Relaxed structures from a DFT study of Ca on Te's site in TeO2 (P41212)

They can include metastable forms and reference structures, such as a clean host or a free molecule. Learned potentials proposed many of the starting structures, and made any amorphous part.

A periodic cell (CaO32Te15, charge -2), relaxed in r2SCAN with forces of up to 0.22 eV/Å left:
48
Lattice="-9.6885 0 0 0 -9.6885 0 -4.8443 -4.8443 7.7035" pbc="T T T"
Te -9.536 -4.753 0.013
O -8.122 -6.121 0.533
O -7.909 -1.338 0.459
O -2.994 -1.106 0.491
O -3.136 -5.988 0.573
O -4.199 -8.417 1.395
O -4.157 -3.512 1.36
O -8.976 -3.674 1.452
O -8.995 -8.514 1.662
Te -7.377 -2.336 1.907
Te -2.527 -2.265 1.913
Te -7.609 -7.311 1.957
Te -2.578 -7.149 1.951
O -10.922 -10.373 2.401
O -10.9 -5.572 2.419
O -6.133 -10.334 2.458
O -6.108 -5.461 2.462
O -8.546 -11.472 3.29
O -3.699 -11.42 3.293
O -3.682 -6.59 3.365
O -8.509 -6.57 3.473
Te -9.764 -9.85 3.837
Te -4.981 -9.821 3.848
Te -9.819 -4.969 3.846
Te -5.02 -4.912 3.858
O -11.386 -3.613 4.223
O -11.427 -8.484 4.332
O -6.561 -8.508 4.401
O -6.625 -3.664 4.402
O -10.31 -10.907 5.259
O -5.497 -10.945 5.258
O -10.432 -6.015 5.296
O -5.547 -6.037 5.318
Te -12.139 -12.441 5.755
Te -7.175 -12.213 5.811
Te -11.981 -7.408 5.77
Te -7.107 -7.367 5.801
O -13.302 -4.172 6.043
O -13.22 -9.05 6.332
O -8.491 -4.138 6.266
O -8.313 -9.018 6.358
O -10.783 -7.962 7.117
O -10.928 -12.934 7.17
O -6.147 -12.755 7.231
O -5.92 -7.818 7.205
Te -9.597 -14.385 7.685
Te -9.534 -9.542 7.697
Ca -4.945 -4.963 7.686

A periodic cell (CaO32Te15), relaxed in r2SCAN with forces of up to 0.17 eV/Å left:
48
Lattice="-9.6885 0 0 0 -9.6885 0 -4.8443 -4.8443 7.7035" pbc="T T T"
Te -9.485 -4.726 0.022
O -7.873 -1.235 0.41
O -3.146 -1.239 0.447
O -3.12 -5.942 0.533
O -8.23 -6.26 0.723
O -4.205 -8.383 1.355
O -8.905 -3.626 1.438
O -4.3 -3.604 1.353
Te -2.586 -7.123 1.905
Te -2.704 -2.414 1.857
Te -7.364 -2.23 1.864
O -11.063 -10.446 2.236
Te -7.395 -7.115 2.199
O -9.053 -8.795 2.383
O -10.876 -5.548 2.412
O -6.153 -10.286 2.456
O -6.124 -5.612 2.513
O -3.789 -11.503 3.283
O -8.576 -11.34 3.259
O -3.649 -6.601 3.372
Te -9.911 -9.909 3.578
O -8.445 -6.478 3.619
Te -9.848 -4.894 3.849
Te -4.977 -9.844 3.854
Te -4.99 -4.917 3.94
O -11.166 -8.434 4.186
O -11.392 -3.514 4.203
O -6.503 -8.426 4.376
O -6.592 -3.682 4.385
O -10.211 -10.713 5.19
O -5.528 -10.929 5.278
O -10.506 -5.939 5.289
O -5.496 -6.012 5.384
Te -12.198 -12.427 5.742
Te -11.887 -7.445 5.695
Te -7.154 -12.258 5.83
Te -7.106 -7.377 5.836
O -13.389 -4.157 5.939
O -8.272 -9.026 6.297
O -8.493 -4.166 6.255
O -13.086 -9.126 6.368
O -10.688 -7.931 7.043
O -10.954 -12.9 7.107
O -5.88 -7.84 7.21
O -6.131 -12.799 7.255
Te -9.532 -9.583 7.586
Te -9.63 -14.372 7.666
Ca -5.009 -5.046 7.653

A periodic cell (CaO32Te15, charge -1, atomic moments summing to 0.8 μB), relaxed in r2SCAN with forces of up to 0.20 eV/Å left:
48
Lattice="-9.6885 0 0 0 -9.6885 0 -4.8443 -4.8443 7.7035" pbc="T T T"
Te -9.51 -4.761 0.019
O -7.869 -1.299 0.412
O -3.05 -1.165 0.475
O -3.139 -5.963 0.559
O -8.237 -6.276 0.655
O -4.205 -8.407 1.382
O -8.922 -3.676 1.444
O -4.213 -3.546 1.364
Te -2.595 -7.137 1.933
Te -7.359 -2.296 1.867
Te -2.582 -2.319 1.892
O -9.017 -8.67 2.008
Te -7.535 -7.276 2.119
O -10.946 -10.375 2.291
O -10.89 -5.565 2.419
O -6.118 -10.326 2.453
O -6.186 -5.576 2.528
O -8.543 -11.391 3.241
O -3.7 -11.439 3.304
O -3.689 -6.59 3.364
O -8.513 -6.587 3.585
Te -9.788 -9.817 3.67
Te -4.967 -9.833 3.853
Te -9.836 -4.94 3.851
Te -5.05 -4.932 3.884
O -11.333 -8.418 4.23
O -11.374 -3.571 4.202
O -6.536 -8.46 4.382
O -6.627 -3.664 4.391
O -10.361 -10.81 5.154
O -5.519 -10.936 5.265
O -10.494 -5.956 5.309
O -5.517 -6.005 5.383
Te -12.122 -12.405 5.736
Te -11.942 -7.419 5.731
Te -7.174 -12.234 5.825
Te -7.099 -7.37 5.826
O -13.338 -4.093 5.993
O -8.286 -9.035 6.329
O -8.49 -4.154 6.258
O -13.128 -9.129 6.369
O -10.916 -12.907 7.139
O -10.722 -7.943 7.061
O -5.889 -7.85 7.202
O -6.153 -12.759 7.256
Te -9.527 -9.551 7.648
Te -9.612 -14.378 7.675
Ca -4.951 -4.961 7.693

A periodic cell (CaO64Te31, charge -2), relaxed in r2SCAN:
96
Lattice="0 9.6885 -7.7035 9.6885 0 -7.7035 -9.6885 0 -7.7035" pbc="T T T"
O -1.212 8.957 -20.785
O 1.161 7.904 -19.778
Te -0.103 9.5 -19.351
O -0.729 8.384 -17.931
O 4.107 8.382 -17.864
Te -2.271 7.129 -17.346
Te 2.515 7.056 -17.323
O 1.268 5.442 -16.765
O -3.548 5.486 -16.8
O -1.137 6.622 -15.939
O 3.678 6.564 -15.921
Te 0.106 4.925 -15.372
Te -4.7 4.989 -15.408
O 1.544 3.544 -14.86
O -3.109 3.713 -14.858
O -7.963 8.319 -14.937
O -3.072 8.54 -14.876
O 1.69 8.48 -14.865
O 6.634 8.528 -14.926
O 0.656 6.05 -13.957
O -4.198 6.13 -14.007
O 5.501 6.112 -14.027
O 0.641 1.165 -13.702
Te 2.068 2.349 -13.464
Te -2.553 2.528 -13.508
Te -7.397 7.329 -13.501
Te -2.565 7.415 -13.463
Te 7.091 7.36 -13.496
Te 2.231 7.381 -13.432
O 3.561 4.258 -13.014
O -6.149 8.975 -12.995
O 3.567 8.99 -12.996
O -6.15 4.097 -12.93
O -1.231 4.106 -12.943
O -1.319 8.968 -12.878
O -3.682 3.059 -12.089
O 5.927 3.062 -12.093
O -3.735 7.916 -12.06
O 6.002 7.944 -12.09
O 1.13 7.932 -12.013
O 1.2 3.128 -11.931
Te 4.631 4.711 -11.588
Te -5.031 9.501 -11.57
Te 4.656 9.586 -11.577
Te -4.984 4.642 -11.52
Te -0.108 4.659 -11.532
Te 9.498 4.662 -11.54
Te -0.194 9.589 -11.466
O -1.754 1.15 -11.096
O 7.918 5.966 -11.051
O 3.037 1.11 -11.047
O -6.628 5.943 -11.02
O -1.738 6.019 -11.016
O 3.063 6.028 -11.016
O 4.088 3.556 -10.169
O 4.099 8.48 -10.153
O -5.435 3.588 -10.082
O -0.706 3.586 -10.101
O 8.968 3.552 -10.108
O -0.739 8.491 -10.024
Te -2.307 2.237 -9.668
Te -7.333 2.071 -9.638
Te 2.537 2.263 -9.643
Te 7.33 2.293 -9.603
Te -2.328 7.098 -9.606
Te 2.527 7.146 -9.588
O 6.017 0.628 -9.19
O 1.251 0.621 -9.099
O -3.626 0.653 -9.145
O -3.563 5.5 -9.073
O 1.261 5.511 -9.058
O 3.728 6.592 -8.251
O -6.125 1.56 -8.247
O -1.197 1.696 -8.243
O 3.667 1.71 -8.226
O 8.333 1.725 -8.177
O -1.151 6.649 -8.179
Te -4.762 0.106 -7.739
Te 0.108 0.108 -7.703
Te 4.948 0.117 -7.732
Te -4.747 4.939 -7.704
Te 0.118 4.952 -7.67
Ca -0.167 9.516 -7.707
O -3.13 3.665 -7.191
O 1.7 3.661 -7.177
O 0.623 1.24 -6.299
O 5.508 1.249 -6.336
O -4.241 1.254 -6.335
O 0.63 6.011 -6.205
Te -2.637 2.513 -5.779
Te 2.258 2.539 -5.756
O -1.319 4.114 -5.24
O 1.096 3.033 -4.358
O 3.144 1.227 -3.475
O -1.787 1.173 -3.333
O 1.189 0.631 -1.698

A periodic cell (CaO64Te31), relaxed in r2SCAN:
96
Lattice="0 9.6885 -7.7035 9.6885 0 -7.7035 -9.6885 0 -7.7035" pbc="T T T"
O -1.317 8.92 -20.903
O 1.165 8.091 -19.743
Te -0.218 9.475 -19.522
O -1.707 6.034 -18.756
O 4.088 8.471 -17.861
O -0.639 8.589 -17.949
Te 2.567 7.05 -17.309
Te -2.28 7.076 -17.301
O -3.519 5.556 -16.812
O 1.428 5.373 -16.663
O -5.933 6.644 -15.955
O -1.017 6.626 -15.991
O 3.813 6.579 -15.979
Te -4.695 5.049 -15.381
Te 0.164 4.932 -15.335
O 6.518 8.402 -14.965
O -3.085 3.775 -14.876
O -7.91 8.497 -14.905
O 1.758 8.491 -14.911
O -2.97 8.559 -14.898
O 1.454 3.382 -14.675
O 5.442 5.991 -14.007
O -4.182 6.186 -14.008
O 0.73 6.06 -13.936
Te -2.521 2.587 -13.531
Te 6.988 7.245 -13.532
Te -7.358 7.484 -13.491
Te 2.295 7.435 -13.435
Te -2.501 7.48 -13.44
Te 2.284 2.539 -13.203
O 0.651 0.946 -12.981
O 3.537 4.128 -12.97
O -6.11 9.071 -12.981
O 3.579 9.059 -13.011
O -6.092 4.138 -12.927
O -1.184 4.169 -12.921
O -1.275 9.009 -12.876
O -3.64 3.083 -12.094
O 5.949 3.096 -12.134
O 5.953 7.878 -12.108
O -3.707 7.983 -12.063
O 1.18 7.97 -12.027
O 1.288 3.274 -11.791
Te 4.693 4.709 -11.568
Te -4.972 9.554 -11.554
Te 4.701 9.599 -11.593
Te -4.923 4.705 -11.532
Te -0.124 4.803 -11.503
Te -0.141 9.646 -11.472
O -1.449 1.247 -11.199
O -6.454 1.272 -11.153
O 3.122 1.292 -11.059
O -6.59 6.001 -11.058
O 3.122 6.041 -11.042
O -1.73 6.103 -11.036
O 4.15 8.498 -10.163
O 4.18 3.64 -10.122
O 9.003 3.595 -10.079
O -5.36 3.694 -10.053
O -0.697 3.704 -10.07
O -0.703 8.546 -10.038
Te -2.167 2.272 -9.703
Te -7.266 2.076 -9.605
Te 2.561 2.326 -9.581
Te 7.385 2.301 -9.578
Te -2.315 7.167 -9.595
Te 2.579 7.176 -9.624
O 6.085 0.627 -9.17
O -3.506 0.673 -9.181
O 1.347 0.665 -9.174
O -3.454 5.509 -9.08
O 1.308 5.568 -9.044
O -6.017 1.587 -8.25
O -1.074 1.751 -8.287
O 8.399 1.73 -8.153
O 3.733 1.785 -8.2
O -1.105 6.756 -8.192
Te -4.662 0.132 -7.779
Te -4.708 4.903 -7.815
Ca -0.184 9.451 -7.793
Te 0.213 0.131 -7.75
Te 4.964 0.144 -7.736
Te 0.171 5.047 -7.635
O -3.06 3.652 -7.261
O 1.733 3.75 -7.12
O -4.164 1.272 -6.351
O 5.607 1.241 -6.341
O 0.717 1.258 -6.346
O 0.669 6.157 -6.203
Te -2.588 2.538 -5.81
Te 2.311 2.59 -5.739
O -1.276 4.148 -5.233
O 1.135 3.046 -4.332
Te -0.137 4.66 -3.83
O -1.73 1.214 -3.332
O 1.246 0.643 -1.689

A periodic cell (CaO64Te31, charge -1, atomic moments summing to 0.8 μB), relaxed in r2SCAN with forces of up to 0.10 eV/Å left:
96
Lattice="0 9.6885 -7.7035 9.6885 0 -7.7035 -9.6885 0 -7.7035" pbc="T T T"
O -1.239 8.957 -20.846
O 1.187 8.015 -19.797
Te -0.107 9.537 -19.471
O -1.718 5.999 -18.773
O -0.749 8.482 -17.988
O 4.097 8.417 -17.879
Te 2.55 7.037 -17.312
Te -2.223 7.136 -17.35
O -3.509 5.534 -16.818
O 1.39 5.369 -16.688
O -1.028 6.631 -15.99
O 3.773 6.573 -15.958
Te 0.131 4.92 -15.357
Te -4.667 5.024 -15.422
O -7.91 8.385 -14.952
O -3.078 3.736 -14.885
O 1.717 8.457 -14.887
O 6.595 8.466 -14.944
O -2.992 8.554 -14.894
O 1.429 3.365 -14.759
O 5.498 6.043 -14.02
O -4.167 6.152 -14.019
O 0.713 6.016 -13.937
Te -2.529 2.551 -13.533
Te 7.064 7.315 -13.504
Te -7.352 7.395 -13.518
Te -2.521 7.443 -13.46
O 0.645 1.021 -13.358
Te 2.273 7.394 -13.431
Te 2.153 2.388 -13.309
O 3.506 4.148 -12.981
O -6.113 9.019 -13.012
O 3.576 9.017 -13.008
O -6.123 4.114 -12.943
O -1.205 4.138 -12.932
O -1.288 8.982 -12.865
O -3.658 3.07 -12.109
O 5.944 3.063 -12.126
O -3.716 7.943 -12.073
O 5.991 7.925 -12.101
O 1.158 7.934 -12.021
O 1.224 3.151 -11.844
Te 4.638 4.687 -11.602
Te -4.995 9.518 -11.575
Te 4.677 9.598 -11.589
Te -4.953 4.662 -11.543
Te -0.107 4.732 -11.525
Te -0.151 9.614 -11.464
O -6.51 1.24 -11.174
O -1.591 1.248 -11.186
O 3.062 1.181 -11.071
O -6.611 5.959 -11.041
O 3.093 6.029 -11.033
O -1.698 6.078 -11.04
O 4.134 3.58 -10.156
O 4.133 8.489 -10.163
O -5.388 3.624 -10.086
O 8.99 3.572 -10.099
O -0.705 3.674 -10.076
O -0.703 8.521 -10.016
Te -2.224 2.269 -9.696
Te -7.282 2.076 -9.621
Te 2.555 2.279 -9.617
Te 7.365 2.292 -9.595
Te -2.295 7.138 -9.606
Te 2.562 7.156 -9.606
O 6.068 0.612 -9.189
O -3.534 0.657 -9.184
O 1.323 0.613 -9.131
O -3.485 5.496 -9.089
O 1.295 5.534 -9.056
O -6.036 1.573 -8.266
O -1.108 1.718 -8.293
O 3.753 6.616 -8.253
O 3.717 1.734 -8.23
O 8.376 1.725 -8.169
O -1.113 6.696 -8.186
Te -4.686 0.119 -7.782
Te -4.698 4.918 -7.764
Te 0.166 0.111 -7.732
Te 4.972 0.121 -7.743
Te 0.157 4.991 -7.659
Ca -0.144 9.509 -7.718
O -3.074 3.651 -7.235
O 1.719 3.684 -7.163
O -4.177 1.256 -6.36
O 0.675 1.234 -6.325
O 5.566 1.239 -6.346
O 0.678 6.073 -6.211
Te -2.597 2.518 -5.799
Te 2.289 2.553 -5.754
O -1.287 4.133 -5.243
O 1.118 3.032 -4.355
Te -0.154 4.658 -3.84
O -1.739 1.187 -3.333
O 1.236 0.644 -1.672

A periodic cell (CaO32Te15), relaxed in r2SCAN with forces of up to 0.22 eV/Å left:
48
Lattice="-9.6885 0 0 0 -9.6885 0 -4.8443 -4.8443 7.7035" pbc="T T T"
Te -9.536 -4.713 0.035
Te -4.624 -4.74 0.025
Ca -0.259 -0.347 0.135
O -7.916 -1.295 0.416
O -2.95 -1.114 0.535
O -8.2 -6.169 0.568
O -3.036 -6.01 0.565
O -4.183 -8.39 1.439
O -4.141 -3.529 1.399
O -8.944 -3.639 1.467
Te -7.325 -2.304 1.837
O -9.093 -8.556 1.867
Te -2.559 -2.318 1.943
Te -7.636 -7.316 1.985
Te -2.546 -7.137 1.996
O -6.061 -10.284 2.33
O -10.818 -10.434 2.39
O -6.031 -5.523 2.432
O -10.916 -5.556 2.47
O -8.384 -11.401 3.321
O -3.651 -11.344 3.32
O -3.627 -6.611 3.419
O -8.48 -6.47 3.483
Te -9.692 -9.793 3.754
Te -4.975 -9.729 3.751
Te -9.83 -4.985 3.9
Te -5.017 -4.956 3.865
O -11.395 -8.561 4.325
O -6.599 -8.485 4.346
O -6.631 -3.644 4.265
O -11.627 -3.753 4.439
O -5.552 -10.889 5.123
O -10.307 -11.057 5.176
O -10.362 -6.087 5.326
O -5.578 -6.046 5.329
Te -7.067 -12.141 5.63
Te -11.892 -12.1 5.72
Te -11.941 -7.473 5.78
Te -7.115 -7.38 5.792
O -4.488 -13.322 6.221
O -13.196 -9.09 6.341
O -8.276 -9.072 6.365
O -8.318 -4.064 6.374
O -5.674 -12.783 6.904
O -10.76 -8.031 7.135
O -10.961 -12.906 7.165
O -5.91 -7.791 7.211
Te -9.515 -14.344 7.696

A periodic cell (CaO32Te15), relaxed in HSE06 with forces of up to 0.15 eV/Å left:
48
Lattice="-9.6885 0 0 0 -9.6885 0 -4.8443 -4.8443 7.7035" pbc="T T T"
Te -9.467 -4.714 0.026
O -7.892 -1.244 0.416
O -3.163 -1.249 0.446
O -3.137 -5.952 0.533
O -8.222 -6.246 0.735
O -4.191 -8.392 1.348
O -4.302 -3.612 1.348
O -8.897 -3.634 1.442
Te -2.602 -7.113 1.905
Te -2.734 -2.407 1.851
Te -7.382 -2.218 1.869
O -11.068 -10.461 2.231
Te -7.401 -7.086 2.21
O -9.058 -8.787 2.409
O -10.889 -5.556 2.422
O -6.159 -10.292 2.457
O -6.119 -5.617 2.522
O -8.593 -11.333 3.247
O -3.794 -11.494 3.277
O -3.655 -6.593 3.36
Te -9.924 -9.906 3.558
O -8.444 -6.457 3.615
Te -9.875 -4.9 3.849
Te -4.995 -9.858 3.852
Te -4.997 -4.927 3.942
O -11.167 -8.439 4.18
O -11.384 -3.513 4.221
O -6.483 -8.421 4.387
O -6.576 -3.689 4.392
O -10.181 -10.67 5.176
O -5.539 -10.935 5.269
O -10.526 -5.944 5.279
O -5.497 -6.011 5.377
Te -11.872 -7.463 5.683
Te -12.185 -12.441 5.753
Te -7.143 -12.276 5.829
Te -7.084 -7.394 5.843
O -13.377 -4.149 5.955
O -8.244 -9.015 6.321
O -8.498 -4.153 6.253
O -13.088 -9.125 6.374
O -10.684 -7.946 7.023
O -10.948 -12.905 7.112
O -6.135 -12.821 7.249
O -5.866 -7.84 7.21
Te -9.516 -9.576 7.575
Ca -4.992 -5.04 7.639
Te -9.624 -14.356 7.66

A periodic cell (CaO32Te15, charge -1, net moment 1 μB), relaxed in HSE06 with forces of up to 0.13 eV/Å left:
48
Lattice="-9.6885 0 0 0 -9.6885 0 -4.8443 -4.8443 7.7035" pbc="T T T"
Te -9.49 -4.747 0.027
O -7.89 -1.297 0.413
O -3.065 -1.174 0.469
O -3.148 -5.967 0.557
O -8.258 -6.284 0.675
O -4.184 -8.408 1.369
O -8.901 -3.678 1.447
O -4.206 -3.552 1.358
Te -2.605 -7.125 1.931
Te -7.371 -2.273 1.861
Te -2.611 -2.309 1.882
O -9.029 -8.658 2.031
Te -7.558 -7.261 2.139
O -10.948 -10.384 2.283
O -6.119 -10.323 2.449
O -10.901 -5.567 2.433
O -6.176 -5.583 2.53
O -8.543 -11.357 3.223
O -3.708 -11.426 3.293
O -3.686 -6.585 3.354
Te -9.8 -9.817 3.65
O -8.513 -6.567 3.584
Te -4.983 -9.843 3.85
Te -5.064 -4.953 3.884
Te -9.866 -4.939 3.86
O -11.308 -8.411 4.228
O -11.376 -3.578 4.231
O -6.528 -8.465 4.394
O -6.618 -3.67 4.392
O -10.306 -10.783 5.144
O -5.522 -10.943 5.252
O -10.508 -5.96 5.306
O -5.532 -6.018 5.37
Te -11.922 -7.434 5.725
Te -12.133 -12.43 5.753
Te -7.159 -12.25 5.821
Te -7.084 -7.387 5.833
O -13.33 -4.114 6.03
O -8.27 -9.021 6.341
O -8.493 -4.139 6.253
O -13.125 -9.126 6.378
O -10.913 -12.914 7.139
O -10.72 -7.95 7.057
O -6.154 -12.789 7.242
O -5.884 -7.857 7.204
Te -9.51 -9.543 7.639
Te -9.606 -14.353 7.666
Ca -4.942 -4.957 7.682

A periodic cell (CaO32Te15, charge -2), relaxed in HSE06 with forces of up to 0.25 eV/Å left:
48
Lattice="-9.6885 0 0 0 -9.6885 0 -4.8443 -4.8443 7.7035" pbc="T T T"
Te -9.518 -4.741 0.019
O -8.133 -6.118 0.538
O -7.921 -1.338 0.458
O -2.997 -1.108 0.496
O -3.145 -5.983 0.573
O -4.192 -8.417 1.388
O -4.147 -3.51 1.357
O -8.967 -3.676 1.454
O -8.993 -8.501 1.658
Te -2.595 -7.134 1.946
Te -7.402 -2.318 1.899
Te -2.542 -2.249 1.916
Te -7.621 -7.299 1.958
O -10.915 -10.386 2.398
O -10.902 -5.586 2.422
O -6.132 -10.351 2.462
O -6.092 -5.455 2.46
O -8.542 -11.459 3.291
O -3.699 -11.405 3.289
O -3.675 -6.578 3.361
O -8.51 -6.559 3.462
Te -9.783 -9.869 3.837
Te -4.995 -9.835 3.849
Te -9.834 -4.986 3.847
Te -5.039 -4.931 3.861
O -11.375 -3.62 4.232
O -11.419 -8.483 4.337
O -6.548 -8.512 4.408
O -6.613 -3.663 4.404
O -10.306 -10.898 5.259
O -5.512 -10.949 5.254
O -10.445 -6.021 5.291
O -5.557 -6.035 5.32
Te -12.129 -12.458 5.751
Te -7.156 -12.24 5.82
Te -11.972 -7.424 5.771
Te -7.091 -7.38 5.798
O -13.295 -4.17 6.046
O -13.225 -9.041 6.337
O -8.495 -4.128 6.263
O -8.315 -9.005 6.358
O -10.786 -7.972 7.116
O -10.929 -12.949 7.163
O -6.149 -12.766 7.237
O -5.925 -7.824 7.202
Te -9.583 -14.366 7.68
Te -9.519 -9.526 7.697
Ca -4.934 -4.949 7.687

A periodic cell (CaO32Te15, charge -1, net moment 1 μB), relaxed in HSE06 with forces of up to 0.12 eV/Å left:
48
Lattice="-9.6885 0 0 0 -9.6885 0 -4.8443 -4.8443 7.7035" pbc="T T T"
Te -9.514 -4.773 0.014
Te -4.672 -4.68 0.018
Ca -0.104 -0.062 0.009
O -7.939 -1.304 0.439
O -3.042 -1.133 0.491
O -8.185 -6.222 0.574
O -3.142 -5.935 0.606
O -4.183 -8.406 1.368
O -8.932 -3.702 1.433
O -4.195 -3.493 1.394
O -9.019 -8.586 1.869
Te -2.595 -7.13 1.947
Te -7.417 -2.308 1.868
Te -2.582 -2.281 1.907
Te -7.606 -7.33 2.008
O -10.924 -10.363 2.308
O -10.847 -5.621 2.41
O -6.115 -10.359 2.458
O -6.105 -5.526 2.481
O -8.58 -11.436 3.251
O -3.642 -11.402 3.344
O -3.661 -6.579 3.374
O -8.464 -6.577 3.518
Te -9.807 -9.845 3.723
Te -9.795 -5.03 3.841
Te -5.006 -9.834 3.857
Te -5.049 -4.943 3.868
O -11.378 -3.649 4.183
O -11.407 -8.486 4.289
O -6.55 -8.498 4.399
O -6.61 -3.664 4.382
O -10.51 -10.933 5.167
O -5.536 -10.944 5.26
O -10.462 -6.029 5.283
O -5.53 -6.01 5.368
Te -11.964 -12.391 5.679
Te -7.152 -12.24 5.801
Te -11.965 -7.455 5.751
Te -7.083 -7.393 5.818
O -13.31 -3.927 6.061
O -8.466 -4.169 6.248
O -13.19 -9.114 6.336
O -8.334 -9.008 6.364
O -10.857 -12.884 7.112
O -10.792 -7.978 7.112
O -6.169 -12.749 7.247
O -5.915 -7.859 7.208
Te -9.551 -14.378 7.675

A periodic cell (CaO32Te15), relaxed in DD-RSH-CAM with forces of up to 0.32 eV/Å left:
48
Lattice="-9.6885 0 0 0 -9.6885 0 -4.8443 -4.8443 7.7035" pbc="T T T"
Te -9.444 -4.688 0.022
O -7.898 -1.242 0.431
O -3.177 -1.24 0.463
O -3.154 -5.938 0.557
O -8.206 -6.195 0.759
O -4.18 -8.377 1.319
O -4.298 -3.596 1.321
O -8.896 -3.617 1.425
Te -2.768 -2.393 1.847
Te -2.628 -7.094 1.903
Te -7.415 -2.202 1.876
Te -7.416 -7.045 2.214
O -11.098 -10.476 2.264
O -9.073 -8.78 2.428
O -10.924 -5.564 2.449
O -6.192 -10.306 2.486
O -6.138 -5.623 2.561
O -3.823 -11.486 3.25
O -8.637 -11.324 3.199
O -3.69 -6.579 3.327
Te -9.937 -9.899 3.543
O -8.466 -6.437 3.59
Te -9.905 -4.915 3.843
Te -5.025 -9.89 3.854
Te -5.009 -4.946 3.943
O -11.186 -8.458 4.175
O -11.373 -3.534 4.259
O -6.462 -8.438 4.414
O -6.565 -3.737 4.423
O -5.564 -10.976 5.237
O -10.123 -10.618 5.176
O -10.542 -5.966 5.246
O -5.479 -6.023 5.366
Te -11.844 -7.48 5.661
Te -12.165 -12.463 5.771
Te -7.137 -12.315 5.82
Te -7.048 -7.418 5.849
O -13.354 -4.133 5.999
O -8.495 -4.153 6.268
O -13.064 -9.117 6.402
O -8.179 -8.993 6.383
O -10.637 -7.961 6.955
O -10.919 -12.916 7.092
O -6.14 -12.845 7.227
O -5.821 -7.835 7.188
Te -9.488 -9.554 7.563
Ca -4.974 -5.045 7.62
Te -9.611 -14.339 7.661

A periodic cell (CaO32Te15, charge -1, net moment 1 μB), relaxed in DD-RSH-CAM:
48
Lattice="-9.6885 0 0 0 -9.6885 0 -4.8443 -4.8443 7.7035" pbc="T T T"
Te -9.472 -4.728 0.026
O -7.891 -1.294 0.424
O -3.07 -1.151 0.49
O -3.154 -5.94 0.583
O -8.278 -6.262 0.714
O -4.177 -8.381 1.336
O -4.181 -3.523 1.331
O -8.891 -3.665 1.426
Te -2.631 -7.101 1.929
Te -7.393 -2.255 1.863
Te -2.627 -2.276 1.882
O -9.05 -8.647 2.029
Te -7.594 -7.253 2.146
O -10.96 -10.378 2.302
O -6.143 -10.336 2.47
O -10.931 -5.58 2.462
O -6.204 -5.61 2.565
O -8.565 -11.331 3.181
O -3.724 -11.401 3.265
O -3.713 -6.576 3.327
Te -9.807 -9.812 3.635
O -8.542 -6.565 3.571
Te -5.012 -9.872 3.85
Te -9.896 -4.963 3.861
Te -5.088 -4.976 3.881
O -11.302 -8.423 4.237
O -11.368 -3.605 4.261
O -6.511 -8.484 4.421
O -6.61 -3.707 4.419
O -10.287 -10.775 5.119
O -5.541 -10.979 5.22
O -10.521 -5.982 5.285
O -5.527 -6.033 5.354
Te -11.894 -7.456 5.718
Te -12.116 -12.461 5.759
Te -7.153 -12.279 5.811
Te -7.05 -7.407 5.837
O -13.304 -4.112 6.067
O -8.486 -4.133 6.27
O -13.099 -9.121 6.412
O -8.234 -9.001 6.373
O -10.689 -7.962 7.019
O -10.882 -12.923 7.105
O -6.155 -12.799 7.218
O -5.855 -7.862 7.183
Te -9.475 -9.512 7.638
Te -9.588 -14.335 7.668
Ca -4.924 -4.942 7.686

A periodic cell (CaO32Te15, charge -2), relaxed in DD-RSH-CAM:
48
Lattice="-9.6885 0 0 0 -9.6885 0 -4.8443 -4.8443 7.7035" pbc="T T T"
Te -9.498 -4.723 0.023
O -7.932 -1.341 0.49
O -2.998 -1.087 0.522
O -8.147 -6.082 0.569
O -3.149 -5.954 0.602
O -4.135 -3.482 1.333
O -4.182 -8.386 1.352
O -8.963 -3.658 1.436
O -9.015 -8.462 1.628
Te -2.612 -7.108 1.947
Te -7.421 -2.315 1.915
Te -2.558 -2.224 1.912
Te -7.666 -7.278 1.952
O -10.928 -10.396 2.422
O -10.927 -5.594 2.448
O -6.159 -10.367 2.49
O -6.092 -5.46 2.49
O -8.567 -11.445 3.267
O -3.711 -11.383 3.262
O -3.688 -6.571 3.342
O -8.536 -6.547 3.433
Te -9.794 -9.878 3.831
Te -5.023 -9.862 3.85
Te -9.859 -5.012 3.847
Te -5.045 -4.941 3.868
O -11.366 -3.652 4.262
O -11.415 -8.504 4.357
O -6.529 -8.529 4.437
O -6.6 -3.693 4.431
O -5.527 -10.978 5.225
O -10.308 -10.904 5.229
O -10.451 -6.052 5.263
O -5.561 -6.053 5.295
Te -12.107 -12.501 5.755
Te -7.155 -12.257 5.803
Te -11.946 -7.445 5.768
Te -7.065 -7.397 5.801
O -13.263 -4.186 6.073
O -8.48 -4.123 6.281
O -13.203 -9.029 6.37
O -8.294 -8.988 6.381
O -10.897 -12.967 7.132
O -10.765 -7.98 7.089
O -6.155 -12.778 7.206
O -5.909 -7.826 7.178
Te -9.566 -14.345 7.678
Te -9.491 -9.497 7.698
Ca -4.911 -4.927 7.687

A periodic cell (CaO32Te15, charge -1, net moment 1 μB), relaxed in DD-RSH-CAM with forces of up to 0.15 eV/Å left:
48
Lattice="-9.6885 0 0 0 -9.6885 0 -4.8443 -4.8443 7.7035" pbc="T T T"
Te -9.499 -4.758 0.016
Te -4.64 -4.652 0.017
Ca -0.08 -0.031 0.017
O -7.955 -1.308 0.466
O -3.059 -1.106 0.52
O -8.204 -6.19 0.608
O -3.148 -5.912 0.633
O -4.17 -8.379 1.337
O -8.93 -3.688 1.414
O -4.178 -3.465 1.367
O -9.037 -8.563 1.843
Te -2.613 -7.106 1.948
Te -7.448 -2.302 1.882
Te -2.598 -2.257 1.902
Te -7.651 -7.327 2.002
O -10.94 -10.36 2.337
O -10.874 -5.63 2.439
O -6.151 -10.374 2.486
O -6.114 -5.535 2.512
O -8.616 -11.426 3.229
O -3.664 -11.382 3.308
O -3.675 -6.573 3.353
O -8.498 -6.581 3.49
Te -9.833 -9.861 3.734
Te -9.811 -5.064 3.84
Te -5.037 -9.856 3.857
Te -5.059 -4.96 3.867
O -11.361 -3.669 4.21
O -11.413 -8.512 4.316
O -6.532 -8.514 4.429
O -6.595 -3.693 4.407
O -10.521 -10.958 5.144
O -5.557 -10.971 5.228
O -10.475 -6.062 5.254
O -5.529 -6.029 5.343
Te -11.918 -12.39 5.667
Te -7.139 -12.265 5.79
Te -11.946 -7.477 5.753
Te -7.054 -7.403 5.82
O -13.256 -3.92 6.09
O -8.444 -4.165 6.266
O -13.168 -9.107 6.37
O -8.301 -8.988 6.394
O -10.811 -12.876 7.07
O -10.766 -7.992 7.081
O -6.161 -12.759 7.217
O -5.894 -7.864 7.181
Te -9.528 -14.354 7.672
